Calculated properties

Bi2SnTe4 in R-3m; hybrid DFT (HSE06) (remark: without spin-orbit coupling); calculated E_gap 0.96 eV
Li18Ta17TcO36 in P3m1; hybrid DFT (HSE06); calculated E_gap 1.84 eV
Ti8TaV15O56 in R3; DFT (r2SCAN); calculated E_gap 2.42 eV
ordered In0.5Al0.5P in P-4m2, start: r²SCAN; GW (G0W0@r2SCAN); calculated E_gap 2.45 eV; vs experimental value: In0.5Al0.5P (zincblende random alloy, F-43m): smallest direct gap = 2.6 eV (film, low-temperature optical absorption)